Simulation summary

PET-OMat-S (machine-learned potential) run on LiCo3Fe3Si4 (R3m) finished: second-order elastic constant C44 = 65.05 GPa, frequency of the highest optical mode at Γ in the computed cell = 532.3 cm⁻¹, Poisson's ratio (Hill) = 0.298, longitudinal sound velocity vl (polycrystalline) = 6.889 km s⁻¹, speed of sound (shear waves, polycrystal) = 3.695 km s⁻¹, elastic Debye temperature θD = 543.3 K
PET-OMat-S (machine-learned potential) run on PdCo2 (P63/mmc) finished: volume per atom = 12.8 Å3/atom
DFT-PBEsol run on CaZnO2 (P3m1), silver on the calcium site (site 1 of 3), 1/12 substitution finished: lattice parameter a = 3.470 Å, c = 16.47 Å, average of the 4 shortest interatomic distances from the doping site = 2.218 Å, relative variation of the volume per atom = -0.483 %
DFT (LDA) run on Si3Ge2Sn (P3m1), (11-20) face, 6.0 Å slab, dangling bonds saturated with H finished: E_vac − E_CBM = 3.40 eV
DFT-PBEsol run on tetragonal tungsten trioxide (P4/ncc), (100) face, film thickness 5.3 Å finished: mean nearest-neighbour distance = 1.758 Å, film thickness (nucleus to nucleus) = 4.842 Å, separation of the closest pair of atoms = 1.698 Å
DFT-PBEsol run on HfSiO4 (hafnium silicate) (Cmmm), neutral vacancy on the oxygen sublattice (next to 1 Hf and 2 Si), 24 atoms per supercell finished: average outward displacement of the defect's nearest neighbors = 0.335 Å, max. displacement of host atoms = 0.503 Å
DFT-PBEsol run on Nd2Zr2O7 (Fd-3m) finished: lattice parameter a = 10.60 Å, theoretical density = 6.504 g/cc, mean nearest-neighbour distance = 2.143 Å, average distance d_avg from Nd to the 8 nearest atoms = 2.488 Å [observed: a = 10.66 Å (pyrochlore, single crystal, 6 K, neutron diffraction), density 6.34 g/cm³]
DFT (LDA) run on ordered Sc0.5Al0.5N (P4/mmm), (110) face, film thickness 6.4 Å (remark: doubtful: it includes the strain energy of another functional's geometry) finished: E_surf = 1.37 J m-2
DFT (LDA) run on TiS (titanium monosulfide) (P-6m2), (11-20) face, film thickness 8.1 Å (remark: doubtful: it includes the strain energy of another functional's geometry) finished: E_surf = 2.09 J m-2
DFT (r2SCAN) run on ZrTiGe2Si2 (C2), arsenic on the silicon site (14-fold site), 1/12 substitution finished: DOS near EF (about ±0.4 eV) = 0.313 states/eV per atom
DFT-PBE run on HfMo (Cmmm), (010) surface, 12.3 Å film finished: workfunction = 4.03 eV
DFT (LDA) run on CrSBr (chromium sulfide bromide) (Pmmn), 2D sheet, thickness of 2 layers finished: E_vac − E_VBM = 5.72 eV
DFT-PBEsol run on Ti2BC (P21/m), (100) face, film thickness 8.7 Å finished: workfunction = 3.20 eV
hybrid DFT (HSE06) run on Sb2Te3 (antimony telluride), 2D sheet finished: E_vac − E_CBM = 4.34 eV
DFT-PBEsol run on TaNbCN (P-6) finished: DOS near EF (about ±0.4 eV) = 0.405 states/eV per atom, isotropic shear modulus μ (Hill approximation) = 140.8 GPa, modulus of elasticity (Hill average) = 363.8 GPa, second-order elastic constant C11 = 445.9 GPa, second-order elastic constant C12 = 231.2 GPa, second-order elastic constant C13 = 163.4 GPa
MACE-MPA-0 (machine-learned potential) run on TiSn3O8 (Cmmm), neutral hydrogen in an interstitial position, 24-atom supercell, elemental reference states finished: defect formation enthalpy ΔHf = -0.27 eV
BLYP run on NaTaN2 (R-3m), neutral Ta vacancy, 28-atom cell (remark: doubtful: the moment doesn't fit the electron count, so bands are partly filled on this k-mesh) finished: total spin moment ms of the cell = 4.089 μ_B, largest atomic spin magnetic moment = 0.365 μ_B
MEAM (force field) run on MnFe2Co (Imma) finished: compression modulus = 186 GPa
DFT (r2SCAN) run on LiAl3, thin (100)-oriented layer, approx. thickness 10 Å, Pb instead of the outermost Al finished: workfunction = 3.77 eV
PBE+D3(BJ) run on hcp K (P63/mmc), (0001) surface, 11.7 Å film finished: DOS near EF (about ±0.2 eV) = 0.806 states/eV per atom
DFT (LDA) run on α-zirconium monosilicide finished: DOS near EF (about ±0.2 eV) = 0.261 states/eV per atom
DFT (LDA) run on AlB2-type zirconium diboride, (11-20) face, film thickness 4.7 Å (remark: doubtful: the k-mesh, or the interpolation on it, may be too coarse) finished: DOS near EF (about ±0.2 eV) = 0.362 states/eV per atom
rev-vdW-DF2 run on ScInSe3 (P3m1) finished: calculated direct gap Eg,dir = 0.847 eV
r2SCAN+rVV10 run on W3MoSe6Te2 (P3m1), arsenic on the tellurium site (site 2 of 2), 1/8 substitution (remark: doubtful: it includes the strain energy of another functional's geometry) finished: energy of substitution = 0.45 eV